Relaxed structures from a DFT study of interstitial Mn in Si (Fd-3m)

They can include metastable forms and reference structures, such as a clean host or a free molecule. Learned potentials proposed many of the starting structures, and made any amorphous part.

A periodic cell (MnSi54, charge +2, net moment 5 μB), relaxed in HSE06 with forces of up to 0.13 eV/Å left:
55
Lattice="8.1665 -8.1665 0 8.1665 0 8.1665 0 -8.1665 8.1665" pbc="T T T"
Si 7.479 -6.126 2.046
Si 4.763 -3.41 2.045
Si 1.984 -0.738 1.981
Si 8.847 -10.208 3.44
Si 6.12 -7.483 3.406
Si 3.407 -4.768 3.407
Si 7.476 -8.838 4.758
Si 4.764 -6.125 4.755
Si 10.165 -6.131 4.761
Si 2.051 -3.413 4.758
Si 7.477 -3.411 4.759
Si 4.758 -0.722 4.761
Si 8.853 -12.914 6.144
Si 6.141 -10.203 6.143
Si 11.55 -10.216 6.144
Si 3.408 -7.481 6.119
Si 8.839 -7.505 6.145
Si 6.119 -4.769 6.119
Si 7.494 -11.562 7.49
Si 10.198 -8.857 7.492
Si 4.764 -8.837 7.469
Si 2.053 -6.125 7.47
Si 7.475 -6.125 7.47
Si 12.929 -6.126 7.531
Si 4.764 -3.413 7.47
Si 10.156 -3.351 7.535
Si 7.538 -0.733 7.535
Si 8.848 -15.619 8.845
Si 11.557 -12.919 8.842
Si 3.436 -10.207 8.845
Si 14.257 -10.209 8.845
Si 6.136 -7.499 8.842
Si 8.847 -4.799 8.845
Si 6.142 -12.914 8.857
Si 8.845 -10.211 8.862
Si 11.549 -7.506 8.857
Si 7.546 -3.344 10.145
Si 10.208 -11.57 10.203
Si 7.486 -8.847 10.203
Si 12.93 -8.841 10.213
Si 4.764 -6.124 10.165
Si 10.216 -6.124 10.213
Si 11.502 -15.719 11.497
Si 14.36 -12.862 11.495
Si 8.841 -12.918 11.559
Si 6.137 -10.213 11.559
Si 11.556 -10.205 11.559
Si 8.851 -7.5 11.559
Si 12.935 -11.53 12.926
Si 10.218 -8.838 12.925
Si 7.527 -6.12 12.927
Mn 12.928 -14.294 12.96
Si 8.847 -10.208 14.26
Si 14.359 -15.72 14.356
Si 11.502 -12.864 14.356

A periodic cell (MnSi54, charge +1, net moment 4 μB), relaxed in HSE06 with forces of up to 0.17 eV/Å left:
55
Lattice="8.1665 -8.1665 0 8.1665 0 8.1665 0 -8.1665 8.1665" pbc="T T T"
Si 7.479 -6.12 2.042
Si 4.767 -3.409 2.043
Si 1.998 -0.723 2.007
Si 8.84 -10.215 3.431
Si 6.124 -7.484 3.405
Si 3.404 -4.765 3.406
Si 7.481 -8.839 4.763
Si 4.763 -6.126 4.755
Si 10.201 -6.126 4.769
Si 2.05 -3.406 4.763
Si 7.481 -3.407 4.753
Si 4.763 -0.687 4.77
Si 8.85 -12.92 6.138
Si 6.135 -10.204 6.14
Si 11.564 -10.206 6.137
Si 3.403 -7.485 6.12
Si 8.85 -7.493 6.136
Si 6.123 -4.766 6.117
Si 7.486 -11.569 7.486
Si 10.204 -8.852 7.486
Si 4.764 -8.84 7.473
Si 2.048 -6.123 7.473
Si 7.48 -6.125 7.471
Si 12.927 -6.131 7.478
Si 4.765 -3.408 7.471
Si 10.159 -3.364 7.535
Si 7.529 -0.732 7.537
Si 6.124 -12.929 8.843
Si 11.557 -12.917 8.839
Si 6.137 -7.501 8.838
Si 11.564 -7.493 8.843
Si 8.851 -15.628 8.853
Si 3.425 -10.205 8.852
Si 8.845 -10.211 8.85
Si 14.267 -10.221 8.861
Si 8.836 -4.791 8.86
Si 4.76 -6.131 10.143
Si 10.204 -11.567 10.201
Si 7.488 -8.852 10.201
Si 12.928 -8.838 10.207
Si 10.218 -6.128 10.208
Si 7.508 -3.384 10.191
Si 11.534 -15.69 11.492
Si 14.303 -12.912 11.534
Si 8.851 -12.927 11.566
Si 6.127 -10.204 11.567
Si 11.559 -10.204 11.557
Si 8.849 -7.496 11.559
Mn 12.935 -14.287 12.95
Si 12.923 -11.523 12.932
Si 10.211 -8.843 12.92
Si 7.526 -6.134 12.933
Si 14.373 -15.713 14.348
Si 11.515 -12.847 14.345
Si 8.847 -10.211 14.272

A periodic cell (MnSi54, net moment 3 μB), relaxed in HSE06:
55
Lattice="8.1665 -8.1665 0 8.1665 0 8.1665 0 -8.1665 8.1665" pbc="T T T"
Si 7.477 -6.11 2.04
Si 4.777 -3.412 2.039
Si 2.029 -0.69 2.038
Si 8.845 -10.21 3.422
Si 6.124 -7.486 3.401
Si 3.403 -4.766 3.402
Si 7.481 -8.843 4.765
Si 4.764 -6.125 4.756
Si 10.19 -6.095 4.761
Si 2.046 -3.408 4.765
Si 7.49 -3.399 4.754
Si 4.79 -0.705 4.759
Si 8.841 -12.936 6.126
Si 6.118 -10.213 6.127
Si 11.573 -10.206 6.127
Si 3.4 -7.488 6.121
Si 8.852 -7.483 6.126
Si 6.127 -4.763 6.12
Si 12.929 -6.123 7.43
Si 7.484 -11.571 7.472
Si 4.765 -8.842 7.476
Si 10.21 -8.847 7.472
Si 2.046 -6.122 7.476
Si 7.481 -6.129 7.475
Si 4.762 -3.408 7.476
Si 10.167 -3.362 7.547
Si 7.523 -0.719 7.546
Si 6.118 -12.936 8.824
Si 11.56 -12.92 8.846
Si 8.847 -10.21 8.835
Si 6.135 -7.498 8.846
Si 11.575 -7.481 8.824
Si 8.857 -15.627 8.868
Si 3.426 -10.196 8.87
Si 14.266 -10.22 8.869
Si 8.836 -4.791 8.868
Si 4.765 -6.125 10.149
Si 10.202 -11.562 10.193
Si 7.493 -8.856 10.192
Si 12.916 -8.839 10.206
Si 10.217 -6.14 10.206
Si 7.495 -3.396 10.202
Si 11.564 -15.663 11.546
Si 14.296 -12.925 11.548
Si 8.849 -12.914 11.566
Si 6.14 -10.208 11.565
Si 11.554 -10.211 11.568
Si 8.844 -7.504 11.566
Si 12.906 -11.55 12.928
Si 10.205 -8.851 12.92
Si 7.506 -6.152 12.927
Mn 12.932 -14.288 12.952
Si 14.37 -15.738 14.335
Si 11.486 -12.846 14.339
Si 8.846 -10.207 14.291

A periodic cell (MnSi54, charge -1, net moment 2 μB), relaxed in HSE06:
55
Lattice="8.1665 -8.1665 0 8.1665 0 8.1665 0 -8.1665 8.1665" pbc="T T T"
Si 7.489 -6.113 2.042
Si 4.775 -3.4 2.043
Si 2.027 -0.698 2.027
Si 8.844 -10.211 3.421
Si 6.125 -7.485 3.403
Si 3.402 -4.765 3.404
Si 10.207 -6.109 4.742
Si 7.483 -3.402 4.747
Si 4.778 -0.676 4.743
Si 7.481 -8.845 4.772
Si 4.765 -6.125 4.763
Si 2.045 -3.405 4.772
Si 8.833 -12.938 6.13
Si 6.117 -10.227 6.13
Si 11.578 -10.19 6.126
Si 3.399 -7.488 6.128
Si 8.862 -7.478 6.126
Si 6.128 -4.762 6.128
Si 7.486 -11.571 7.488
Si 4.77 -8.848 7.476
Si 10.213 -8.841 7.484
Si 2.041 -6.118 7.479
Si 7.485 -6.134 7.478
Si 12.936 -6.12 7.499
Si 4.756 -3.403 7.476
Si 10.18 -3.38 7.505
Si 7.508 -0.71 7.503
Si 6.125 -12.929 8.849
Si 8.849 -10.206 8.845
Si 11.572 -7.484 8.848
Si 8.847 -15.64 8.854
Si 11.567 -12.93 8.851
Si 3.418 -10.209 8.853
Si 14.273 -10.213 8.856
Si 6.124 -7.491 8.851
Si 8.841 -4.782 8.856
Si 10.206 -11.567 10.192
Si 7.489 -8.849 10.193
Si 12.919 -8.85 10.21
Si 4.764 -6.126 10.178
Si 10.206 -6.137 10.209
Si 7.494 -3.393 10.197
Si 11.546 -15.67 11.53
Si 14.307 -12.923 11.538
Si 8.856 -12.921 11.572
Si 6.131 -10.195 11.572
Si 11.562 -10.223 11.574
Si 8.838 -7.497 11.574
Mn 12.93 -14.288 12.914
Si 12.919 -11.572 12.916
Si 10.211 -8.848 12.916
Si 7.491 -6.138 12.915
Si 8.846 -10.21 14.272
Si 14.327 -15.685 14.352
Si 11.533 -12.897 14.352

A periodic cell (MnSi54, charge +3), relaxed in HSE06:
55
Lattice="8.1665 -8.1665 0 8.1665 0 8.1665 0 -8.1665 8.1665" pbc="T T T"
Si 7.474 -6.128 2.044
Si 4.76 -3.414 2.045
Si 2.023 -0.697 2.052
Si 8.845 -10.21 3.424
Si 6.122 -7.485 3.392
Si 3.404 -4.767 3.392
Si 7.478 -8.841 4.766
Si 4.764 -6.126 4.759
Si 10.18 -6.106 4.779
Si 2.049 -3.411 4.766
Si 7.476 -3.411 4.768
Si 4.782 -0.706 4.778
Si 8.849 -12.918 6.131
Si 6.137 -10.208 6.131
Si 11.555 -10.211 6.13
Si 3.411 -7.479 6.115
Si 8.842 -7.5 6.13
Si 6.116 -4.772 6.113
Si 7.498 -11.559 7.488
Si 10.197 -8.858 7.487
Si 4.765 -8.838 7.482
Si 2.052 -6.124 7.482
Si 7.475 -6.125 7.481
Si 12.931 -6.124 7.484
Si 4.763 -3.413 7.481
Si 10.166 -3.362 7.566
Si 7.526 -0.724 7.566
Si 8.865 -15.627 8.848
Si 6.134 -12.921 8.815
Si 11.558 -12.92 8.846
Si 3.428 -10.19 8.848
Si 8.846 -10.208 8.843
Si 14.263 -10.228 8.85
Si 6.135 -7.497 8.845
Si 11.559 -7.497 8.815
Si 8.828 -4.792 8.849
Si 10.203 -11.564 10.2
Si 7.492 -8.851 10.201
Si 12.933 -8.836 10.21
Si 4.763 -6.126 10.191
Si 10.221 -6.123 10.21
Si 7.502 -3.389 10.215
Si 11.563 -15.658 11.544
Si 8.844 -12.917 11.536
Si 14.296 -12.928 11.547
Si 6.138 -10.21 11.536
Si 11.556 -10.207 11.538
Si 8.85 -7.499 11.538
Si 12.911 -11.545 12.947
Si 10.219 -8.838 12.935
Si 7.514 -6.146 12.947
Mn 12.934 -14.287 12.967
Si 8.848 -10.208 14.247
Si 14.352 -15.715 14.287
Si 11.508 -12.869 14.287

A periodic cell (MnSi54, charge +3, net moment 4 μB), relaxed in HSE06 with forces of up to 0.15 eV/Å left:
55
Lattice="8.1665 -8.1665 0 8.1665 0 8.1665 0 -8.1665 8.1665" pbc="T T T"
Si 1.989 -0.733 1.994
Si 7.481 -6.129 2.051
Si 4.76 -3.407 2.051
Si 8.847 -10.209 3.428
Si 6.121 -7.483 3.398
Si 3.406 -4.767 3.397
Si 7.477 -8.84 4.76
Si 4.764 -6.125 4.759
Si 10.165 -6.123 4.768
Si 2.05 -3.411 4.76
Si 7.48 -3.408 4.769
Si 4.766 -0.723 4.769
Si 8.855 -12.914 6.136
Si 6.141 -10.201 6.136
Si 11.551 -10.218 6.137
Si 3.407 -7.482 6.109
Si 8.836 -7.505 6.137
Si 6.12 -4.768 6.108
Si 7.492 -11.564 7.494
Si 10.2 -8.855 7.495
Si 4.759 -8.838 7.476
Si 2.052 -6.13 7.475
Si 7.476 -6.12 7.476
Si 12.929 -6.126 7.538
Si 4.769 -3.412 7.476
Si 10.15 -3.345 7.551
Si 7.545 -0.739 7.551
Si 8.851 -15.621 8.841
Si 11.552 -12.914 8.83
Si 3.434 -10.204 8.842
Si 8.845 -10.21 8.848
Si 14.259 -10.212 8.842
Si 6.141 -7.503 8.83
Si 8.844 -4.797 8.841
Si 6.142 -12.913 8.853
Si 11.549 -7.506 8.853
Si 10.204 -11.566 10.205
Si 7.49 -8.851 10.205
Si 12.934 -8.843 10.219
Si 4.764 -6.124 10.159
Si 10.213 -6.121 10.219
Si 7.541 -3.349 10.158
Si 11.514 -15.708 11.49
Si 8.838 -12.914 11.549
Si 14.348 -12.874 11.49
Si 6.141 -10.216 11.549
Si 11.551 -10.202 11.549
Si 8.854 -7.503 11.549
Si 12.928 -11.529 12.933
Si 10.215 -8.841 12.934
Si 7.527 -6.128 12.933
Mn 12.927 -14.297 12.99
Si 8.847 -10.208 14.257
Si 14.369 -15.73 14.351
Si 11.493 -12.853 14.351

A periodic cell (MnSi54, charge +2, net moment 5 μB), relaxed in DD-RSH-CAM with forces of up to 0.16 eV/Å left:
55
Lattice="8.1665 -8.1665 0 8.1665 0 8.1665 0 -8.1665 8.1665" pbc="T T T"
Si 7.478 -6.126 2.046
Si 4.763 -3.41 2.046
Si 1.974 -0.748 1.97
Si 8.847 -10.208 3.444
Si 6.12 -7.482 3.406
Si 3.408 -4.769 3.407
Si 7.474 -8.837 4.758
Si 4.764 -6.125 4.755
Si 10.16 -6.131 4.761
Si 2.052 -3.414 4.757
Si 7.477 -3.411 4.759
Si 4.758 -0.727 4.761
Si 8.855 -12.912 6.146
Si 6.143 -10.201 6.145
Si 11.548 -10.218 6.146
Si 3.408 -7.481 6.118
Si 8.837 -7.507 6.147
Si 6.119 -4.769 6.118
Si 7.494 -11.562 7.49
Si 10.198 -8.858 7.492
Si 4.764 -8.836 7.468
Si 2.053 -6.126 7.469
Si 7.474 -6.124 7.469
Si 12.929 -6.127 7.535
Si 4.764 -3.414 7.469
Si 10.147 -3.343 7.542
Si 7.547 -0.741 7.542
Si 8.847 -15.616 8.845
Si 11.556 -12.918 8.841
Si 3.439 -10.208 8.845
Si 14.254 -10.208 8.845
Si 6.137 -7.5 8.841
Si 8.848 -4.802 8.845
Si 6.143 -12.913 8.859
Si 8.845 -10.211 8.863
Si 11.548 -7.507 8.86
Si 7.557 -3.333 10.134
Si 10.207 -11.57 10.203
Si 7.486 -8.848 10.203
Si 12.93 -8.84 10.213
Si 4.764 -6.124 10.161
Si 10.216 -6.125 10.214
Si 11.489 -15.733 11.485
Si 14.374 -12.849 11.483
Si 8.839 -12.917 11.559
Si 6.138 -10.215 11.558
Si 11.554 -10.203 11.558
Si 8.853 -7.501 11.558
Si 12.936 -11.525 12.926
Si 10.218 -8.838 12.925
Si 7.532 -6.12 12.926
Mn 12.929 -14.294 12.955
Si 8.847 -10.208 14.259
Si 14.37 -15.731 14.369
Si 11.49 -12.852 14.369

A periodic cell (MnSi54, charge +1, net moment 4 μB), relaxed in DD-RSH-CAM with forces of up to 0.12 eV/Å left:
55
Lattice="8.1665 -8.1665 0 8.1665 0 8.1665 0 -8.1665 8.1665" pbc="T T T"
Si 7.483 -6.122 2.044
Si 4.768 -3.405 2.044
Si 1.989 -0.734 1.982
Si 8.845 -10.21 3.433
Si 6.119 -7.484 3.402
Si 3.405 -4.769 3.401
Si 7.479 -8.837 4.757
Si 4.764 -6.125 4.757
Si 10.166 -6.123 4.753
Si 2.052 -3.41 4.756
Si 7.486 -3.402 4.759
Si 4.766 -0.716 4.755
Si 8.857 -12.922 6.138
Si 6.133 -10.197 6.138
Si 11.56 -10.215 6.141
Si 3.403 -7.486 6.121
Si 8.839 -7.496 6.143
Si 6.125 -4.764 6.122
Si 7.482 -11.573 7.476
Si 10.202 -8.853 7.485
Si 4.763 -8.836 7.476
Si 2.052 -6.126 7.475
Si 7.478 -6.123 7.476
Si 12.929 -6.132 7.508
Si 4.767 -3.41 7.474
Si 10.161 -3.356 7.533
Si 7.538 -0.732 7.534
Si 11.557 -12.917 8.849
Si 3.431 -10.21 8.85
Si 8.84 -10.216 8.845
Si 8.847 -15.625 8.85
Si 6.132 -12.923 8.855
Si 14.263 -10.208 8.852
Si 6.137 -7.497 8.85
Si 11.555 -7.499 8.854
Si 8.848 -4.794 8.852
Si 10.202 -11.563 10.197
Si 7.492 -8.854 10.197
Si 12.923 -8.844 10.209
Si 4.759 -6.131 10.163
Si 10.21 -6.133 10.21
Si 7.535 -3.354 10.151
Si 11.491 -15.727 11.508
Si 14.361 -12.859 11.509
Si 8.84 -12.91 11.567
Si 6.144 -10.212 11.568
Si 11.548 -10.204 11.566
Si 8.85 -7.508 11.569
Mn 12.939 -14.283 12.946
Si 12.922 -11.514 12.914
Si 10.209 -8.847 12.924
Si 7.538 -6.136 12.918
Si 8.851 -10.21 14.283
Si 14.378 -15.732 14.369
Si 11.492 -12.845 14.362

A periodic cell (MnSi54, net moment 3 μB), relaxed in DD-RSH-CAM:
55
Lattice="8.1665 -8.1665 0 8.1665 0 8.1665 0 -8.1665 8.1665" pbc="T T T"
Si 7.482 -6.117 2.039
Si 4.767 -3.405 2.039
Si 2.003 -0.714 2.007
Si 8.845 -10.209 3.435
Si 6.122 -7.483 3.402
Si 3.404 -4.768 3.401
Si 7.477 -8.843 4.764
Si 4.764 -6.124 4.757
Si 10.177 -6.107 4.767
Si 2.048 -3.409 4.763
Si 7.488 -3.403 4.756
Si 4.78 -0.723 4.761
Si 8.841 -12.926 6.132
Si 6.125 -10.21 6.138
Si 11.564 -10.209 6.136
Si 3.401 -7.485 6.127
Si 8.85 -7.496 6.133
Si 6.128 -4.765 6.127
Si 7.484 -11.569 7.483
Si 4.764 -8.846 7.475
Si 10.21 -8.849 7.483
Si 2.042 -6.118 7.474
Si 7.485 -6.133 7.473
Si 12.929 -6.124 7.468
Si 4.763 -3.404 7.474
Si 10.158 -3.354 7.535
Si 7.533 -0.727 7.533
Si 6.12 -12.928 8.847
Si 11.562 -12.919 8.842
Si 6.132 -7.501 8.841
Si 11.572 -7.488 8.846
Si 8.852 -15.627 8.856
Si 3.421 -10.2 8.858
Si 8.847 -10.21 8.854
Si 14.27 -10.215 8.858
Si 8.84 -4.791 8.856
Si 4.768 -6.125 10.134
Si 10.209 -11.565 10.198
Si 7.488 -8.852 10.197
Si 12.927 -8.844 10.206
Si 10.212 -6.132 10.205
Si 7.523 -3.37 10.173
Si 11.529 -15.707 11.505
Si 14.332 -12.88 11.509
Si 8.848 -12.917 11.567
Si 6.135 -10.214 11.565
Si 11.559 -10.204 11.569
Si 8.847 -7.502 11.565
Mn 12.932 -14.287 12.937
Si 12.918 -11.528 12.931
Si 10.207 -8.846 12.923
Si 7.521 -6.144 12.928
Si 8.846 -10.207 14.287
Si 14.366 -15.744 14.363
Si 11.487 -12.842 14.367

A periodic cell (MnSi54, charge -1, net moment 2 μB), relaxed in DD-RSH-CAM:
55
Lattice="8.1665 -8.1665 0 8.1665 0 8.1665 0 -8.1665 8.1665" pbc="T T T"
Si 7.485 -6.121 2.04
Si 4.771 -3.403 2.039
Si 2.006 -0.718 2.004
Si 8.845 -10.211 3.428
Si 6.127 -7.49 3.408
Si 3.399 -4.76 3.407
Si 7.487 -8.849 4.772
Si 4.765 -6.124 4.757
Si 10.185 -6.117 4.751
Si 2.04 -3.403 4.772
Si 7.485 -3.402 4.752
Si 4.772 -0.697 4.754
Si 8.839 -12.932 6.142
Si 6.123 -10.218 6.138
Si 11.568 -10.199 6.135
Si 3.402 -7.49 6.123
Si 8.855 -7.488 6.137
Si 6.125 -4.762 6.124
Si 7.488 -11.567 7.491
Si 4.767 -8.849 7.476
Si 10.21 -8.846 7.489
Si 2.042 -6.124 7.475
Si 7.485 -6.128 7.475
Si 12.937 -6.12 7.507
Si 4.759 -3.403 7.475
Si 10.167 -3.366 7.511
Si 7.523 -0.722 7.512
Si 11.558 -12.925 8.845
Si 6.131 -7.496 8.845
Si 11.568 -7.487 8.85
Si 8.846 -15.639 8.852
Si 6.128 -12.928 8.853
Si 3.417 -10.21 8.851
Si 8.848 -10.208 8.856
Si 14.27 -10.211 8.853
Si 8.844 -4.784 8.854
Si 4.765 -6.123 10.149
Si 10.207 -11.566 10.201
Si 7.489 -8.849 10.201
Si 12.925 -8.845 10.206
Si 10.211 -6.129 10.207
Si 7.518 -3.37 10.173
Si 11.51 -15.703 11.491
Si 14.342 -12.889 11.501
Si 8.848 -12.926 11.569
Si 6.127 -10.204 11.571
Si 11.566 -10.213 11.573
Si 8.845 -7.491 11.572
Mn 12.931 -14.29 12.911
Si 12.925 -11.547 12.925
Si 10.209 -8.848 12.92
Si 7.515 -6.13 12.924
Si 8.845 -10.21 14.275
Si 14.349 -15.708 14.376
Si 11.509 -12.878 14.376

A periodic cell (MnSi54, charge +3), relaxed in DD-RSH-CAM with forces of up to 0.12 eV/Å left:
55
Lattice="8.1665 -8.1665 0 8.1665 0 8.1665 0 -8.1665 8.1665" pbc="T T T"
Si 7.477 -6.126 2.047
Si 4.762 -3.411 2.049
Si 2.013 -0.705 2.041
Si 8.846 -10.211 3.423
Si 6.123 -7.484 3.39
Si 3.404 -4.767 3.391
Si 7.478 -8.84 4.768
Si 4.764 -6.126 4.761
Si 10.18 -6.106 4.777
Si 2.049 -3.411 4.768
Si 7.48 -3.411 4.77
Si 4.781 -0.71 4.773
Si 8.849 -12.921 6.127
Si 6.135 -10.208 6.128
Si 11.558 -10.212 6.126
Si 3.409 -7.48 6.112
Si 8.844 -7.497 6.127
Si 6.118 -4.771 6.11
Si 7.496 -11.561 7.491
Si 10.2 -8.857 7.489
Si 4.764 -8.838 7.484
Si 2.049 -6.124 7.482
Si 7.476 -6.125 7.483
Si 12.928 -6.122 7.506
Si 4.763 -3.412 7.482
Si 10.158 -3.355 7.562
Si 7.521 -0.72 7.558
Si 8.86 -15.63 8.841
Si 6.135 -12.92 8.823
Si 11.558 -12.922 8.839
Si 3.428 -10.195 8.845
Si 8.846 -10.207 8.842
Si 14.265 -10.224 8.844
Si 6.134 -7.496 8.844
Si 11.558 -7.497 8.823
Si 8.832 -4.791 8.845
Si 10.204 -11.565 10.203
Si 7.49 -8.851 10.206
Si 12.932 -8.838 10.213
Si 4.761 -6.125 10.189
Si 10.218 -6.124 10.214
Si 7.51 -3.38 10.206
Si 11.553 -15.675 11.533
Si 8.844 -12.92 11.539
Si 14.312 -12.917 11.535
Si 6.139 -10.216 11.539
Si 11.558 -10.205 11.539
Si 8.854 -7.501 11.54
Si 12.913 -11.542 12.943
Si 10.218 -8.841 12.937
Si 7.518 -6.146 12.944
Mn 12.935 -14.286 12.956
Si 14.347 -15.711 14.301
Si 11.512 -12.87 14.309
Si 8.845 -10.206 14.251

A periodic cell (MnSi54, charge +3, net moment 4 μB), relaxed in DD-RSH-CAM with forces of up to 0.14 eV/Å left:
55
Lattice="8.1665 -8.1665 0 8.1665 0 8.1665 0 -8.1665 8.1665" pbc="T T T"
Si 1.983 -0.739 1.988
Si 7.478 -6.126 2.052
Si 4.764 -3.41 2.052
Si 8.847 -10.208 3.435
Si 6.12 -7.483 3.398
Si 3.407 -4.768 3.398
Si 7.474 -8.838 4.764
Si 4.765 -6.125 4.761
Si 10.155 -6.128 4.769
Si 2.052 -3.413 4.764
Si 7.478 -3.41 4.766
Si 4.762 -0.733 4.768
Si 8.856 -12.914 6.137
Si 6.141 -10.2 6.137
Si 11.55 -10.218 6.138
Si 3.408 -7.481 6.111
Si 8.835 -7.506 6.138
Si 6.12 -4.768 6.112
Si 7.492 -11.564 7.494
Si 10.2 -8.855 7.496
Si 4.763 -8.837 7.476
Si 2.053 -6.126 7.476
Si 7.475 -6.124 7.476
Si 12.929 -6.127 7.545
Si 4.764 -3.414 7.476
Si 10.154 -3.348 7.547
Si 7.541 -0.735 7.547
Si 8.849 -15.619 8.841
Si 11.555 -12.918 8.833
Si 3.435 -10.206 8.842
Si 8.845 -10.21 8.85
Si 14.257 -10.21 8.841
Si 6.137 -7.5 8.833
Si 8.845 -4.799 8.841
Si 6.141 -12.914 8.851
Si 11.55 -7.506 8.853
Si 10.206 -11.568 10.207
Si 7.488 -8.849 10.207
Si 12.931 -8.841 10.219
Si 4.765 -6.124 10.159
Si 10.216 -6.125 10.219
Si 7.548 -3.342 10.151
Si 11.496 -15.725 11.481
Si 14.366 -12.856 11.48
Si 8.838 -12.917 11.551
Si 6.139 -10.216 11.551
Si 11.554 -10.202 11.551
Si 8.854 -7.502 11.551
Si 12.932 -11.519 12.932
Si 10.216 -8.84 12.933
Si 7.538 -6.123 12.933
Mn 12.929 -14.294 12.964
Si 8.847 -10.209 14.261
Si 14.373 -15.733 14.359
Si 11.488 -12.85 14.358
